DFT results

According to r²SCAN, K2Na2TiTe4 (potassium sodium titanium telluride) (C222, #21) has a V/N of 40.8 Å^3/atom.
According to LDA, Na3HF2 (Immm, #71) ([001] axis strained uniaxially by -0.8%) has a V/N of 11.8 Å^3/atom.
According to r²SCAN, Cu2InGaTe2Se2 (P1) has a V/N of 25.9 Å^3/atom.
At the MACE-MPA-0 (machine-learned potential) level, intermetallic ZrTiZn (P4/nmm, #129) shows a V/N of 18.2 Å^3/atom.
According to PET-MAD-S 1.6 (machine-learned potential), Ti3SnO8 (titanium tin oxide) (Immm, #71) has a V/N of 10.8 Å^3/atom.
At the PBEsol level, γ-P3N5 ([100] axis strained uniaxially by -3%) shows a V/N of 9.1 Å^3/atom. When unstrained P3N5 (Imm2) is measured, the volume is 9.25 Å³/atom (diffraction).
According to PET-OMat-S (machine-learned potential), Cd3ZnTe3S (Pmm2, #25) ([001] axis strained uniaxially by -1%) has a V/N of 31.6 Å^3/atom.
At the optPBE-vdW level, intermetallic SrAuZn3 (Fmm2, #42) shows a V/N of 21.6 Å^3/atom.
According to PET-OMAD-S (machine-learned potential), SnSi3 (tin silicide) (Cmcm, #63) has a V/N of 23.1 Å^3/atom.
At the r²SCAN level, Dy2O2Se (P-3m1) shows a V/N of 17.4 Å^3/atom.
At the r²SCAN level, CsRbBi2S4 (cesium rubidium bismuth sulfide) (C2, #5) shows a V/N of 36.1 Å^3/atom.
At the HSE06 level, GaAlNP (R3m, #160) (pressure: 4 GPa) shows a V/N of 15.0 Å^3/atom.
At the PBEsol level, HfSnO (hafnium tin oxide) (P3m1, #156) shows a V/N of 20.5 Å^3/atom.
According to LDA, VW2TiSi8 (vanadium tungsten titanium silicide) (P4/mmm, #123) has a V/N of 13.1 Å^3/atom.
According to r2SCAN+D3(BJ), intermetallic TaGa (Cmcm, #63) has a V/N of 16.0 Å^3/atom.
At the vdW-DF3-opt2 level, LaPdP (lanthanum palladium phosphide) (P6_3/mmc, #194) shows a V/N of 20.9 Å^3/atom.
According to PET-OMat-S (machine-learned potential), LaCuNiGe2 (lanthanum copper nickel germanide) (I-4m2, #119) has a V/N of 17.9 Å^3/atom.
According to r²SCAN, BaSr3Te4 (barium strontium telluride) (P4/mmm, #123) has a V/N of 39.4 Å^3/atom.
According to HISS, Hf8Rh2AgAu (I4/mmm) (-3% biaxial strain in the (110) plane) has a V/N of 19.0 Å^3/atom.
According to PET-OMAD-S (machine-learned potential), Pd (R-3m, #166) has a V/N of 14.6 Å^3/atom. In experiments on Pd (Fm-3m), the volume is 14.75 Å³/atom (diffraction).
According to optPBE-vdW, Ag2SnSSe2 (Cmc2_1, #36) has a V/N of 27.8 Å^3/atom.
At the optB88-vdW level, MgAlB4 (P6/mmm) (1 + 1 superlattice) shows a V/N of 9.0 Å^3/atom.
At the PET-OMAD-S (machine-learned potential) level, intermetallic Ti3Zr (Pmm2, #25) shows a V/N of 18.2 Å^3/atom.
According to PBEsol, TaPt (Cmcm) has a V/N of 16.3 Å^3/atom.
According to PBEsol, intermetallic Mn3FeNi2 (P4/mmm, #123) (+3% isotropic strain within the (110) plane) has a V/N of 11.9 Å^3/atom.
At the PBEsol level, SnCdS2 (P-3m1) shows a V/N of 22.1 Å^3/atom.
According to PET-OMat-S (machine-learned potential), intermetallic TiCoNiAl (Pmmm, #47) has a V/N of 12.6 Å^3/atom.
According to PET-MAD-S 1.6 (machine-learned potential), intermetallic WTa (Fd-3m, #227) has a V/N of 16.8 Å^3/atom.
According to r²SCAN, Y4Si3Ge (Cm, #8) has a V/N of 22.0 Å^3/atom.
According to LDA, K2AlF5 (potassium aluminum fluoride) (P4/mmm, #123) has a V/N of 14.6 Å^3/atom. Measurements on K2AlF5 (P4/mmm) find a volume of 16.45 Å³/atom (diffraction).
At the r2SCAN+rVV10 level, Cd2Be3S3Se2 (Imm2, #44) shows a V/N of 19.2 Å^3/atom.
At the optB86b-vdW level, intermetallic ZrNbAl4 (F-43m, #216) shows a V/N of 16.7 Å^3/atom.